DFT results

formula	symmetry	system	lab value	functional	result
InGaTe2	-	sheet	-	DFT-PBE	electron effective mass 0.13 m₀
In2PAs	P-4m2, no. 115	-	-	PET-OMat-S (machine-learned potential)	average volume per atom 28.0 Å³ per atom
Sc2InN3	C2/m, no. 12	-0.8% biaxial strain in the (001) plane	-	SevenNet-0 (machine-learned potential)	E(ε) − E(0) 1.598 meV per atom; direction-averaged in-plane stress σ_ip (positive for tension) -2.735 GPa
TiW	P4/mmm	-	-	DFT-PBE	formation enthalpy 0.15 eV/atom
silicon(IV) oxide (SiO2)	P6_322, no. 182	-1.5% biaxial strain in the (11-20) plane	unstrained SiO2 (P3121): volume = 12.62 Å³/atom (diffraction)	Tersoff (force field)	average volume per atom 16.2 Å³ per atom
MnNiO2	P4/mmm, no. 123	-	-	DFT-PBEsol	ρ 6.447 g cm⁻³; mean nearest-neighbour (NN) spacing 2.073 Å; lattice parameter along the a axis 3.008 Å; cell length c 4.146 Å; average Mn-site bond length (6 nearest neighbors) 2.109 Å
iron diantimonide (FeSb2)	Pnnm, no. 58	started as Pnn2	volume = 20.32 Å³/atom (diffraction)	PET-OMat-S (machine-learned potential)	average volume per atom 20.4 Å³ per atom
Cs2LiMnC6N6	Fm-3m	-1% uniaxial strain along [110]	-	SevenNet-0 (machine-learned potential)	E(ε) − E(0) 0.012 meV per atom; uniaxial tensile stress (negative in compression) -0.037 GPa
In6PAs5	P3m1, no. 156	+1.2% biaxial strain in the (0001) plane	-	GFN1-xTB (tight binding)	average volume per atom 28.2 Å³ per atom
VNbO5	Pm, no. 6	+0.8% biaxial strain in the (001) plane	-	DFT-PBEsol	lattice parameter along the a axis 3.806 Å; lattice parameter b 3.642 Å; cell length c 6.435 Å; ρ 4.269 g cm⁻³; mean nearest-neighbour (NN) spacing 1.811 Å; shortest Nb–neighbor distance in the first coordination shell 1.880 Å
CuAlAsBr	I2_12_12_1, no. 24	+0.8% biaxial strain in the (001) plane	-	PET-OMAD-S (machine-learned potential)	E(ε) − E(0) 0.528 meV per atom; direction-averaged in-plane stress σ_ip (positive for tension) 0.483 GPa
TaW3	Pm-3n, no. 223	+1% biaxial strain in the (110) plane	-	DFT-PBEsol	average volume per atom 16.6 Å³ per atom